First-principles data

With r2SCAN, we obtain for Ir₂Si (No. 139) a formation energy of -0.38 eV/atom.

With r2SCAN, we obtain for SrEu(SO3)2 (Pm) a formation energy of -2.32 eV/atom.

With PBE, we obtain for Sr₂VH₆ (No. 164) a formation energy of -0.39 eV/atom.

Calculations on MgTiOsSi (No. 216) with PBE yield a formation energy of -0.37 eV/atom.

With r²SCAN+rVV10, we obtain for lithium boronitride (No. 12) a formation energy of -0.96 eV/atom. When Li3BN2 (P42/mnm) is measured, the formation enthalpy is -534.5 kJ/mol (high-temperature oxide melt drop solution calorimetry).

With r2SCAN, we obtain for manganese(II) carbodiimide (No. 58) a formation energy of -0.25 eV/atom.

Calculations on calcium magnesium silicide (No. 62) with r2SCAN yield a formation energy of -0.51 eV/atom.

With r2SCAN, we obtain for ReMnAl₄ (No. 181) a formation energy of -0.28 eV/atom.

Calculations on TiNbSe₄ (No. 10) with r²SCAN+rVV10 yield a formation energy of -1.13 eV/atom.

Calculations on Ra₄CrO₅ (No. 63) with r²SCAN+U+rVV10 yield a formation energy of -2.50 eV/atom.

Calculations on Au₂In₂Ga (No. 194) with r2SCAN yield a formation energy of -0.20 eV/atom.

Calculations on KLaSe₄ (No. 125) with PBE yield a formation energy of -1.22 eV/atom.

With r²SCAN+rVV10, we obtain for Cs3Zn4Sb5O18 (C2) a formation energy of -1.69 eV/atom.

Calculations on K2Cu2TiS4 (C222) with r²SCAN+rVV10 yield a formation energy of -1.24 eV/atom.

Calculations on PdAu2Bi3 (R-3m) with r2SCAN yield a formation energy of -0.09 eV/atom.

Calculations on Na₂CuAuBr₆ (No. 1) with r2SCAN yield a formation energy of -0.89 eV/atom.

Calculations on antimony sesquioxide (No. 62) with r2SCAN yield a formation energy of -1.39 eV/atom. Experiment gives Sb4O6 (phase not stated) a formation enthalpy of -1441 kJ/mol (298.15 K).

Calculations on NaNdTe2 (R-3m) with PBE yield a formation energy of -1.33 eV/atom.

With r2SCAN, we obtain for ScTe (P63/mmc) (no spin) a formation energy of -1.32 eV/atom.

With r2SCAN, we obtain for strontium ferrate(VI) (No. 88) a formation energy of -1.84 eV/atom.

With r2SCAN, we obtain for KHf₂O₃F₃ (No. 174) a formation energy of -3.51 eV/atom.

Calculations on Be2As2O7 (Cmmm) with r²SCAN+rVV10 yield a formation energy of -1.84 eV/atom.

With r2SCAN, we obtain for Eu₄H₃Cl₅ (No. 111) a formation energy of -1.96 eV/atom.

With r²SCAN+rVV10, we obtain for RbPaSe₃ (No. 194) a formation energy of -1.53 eV/atom.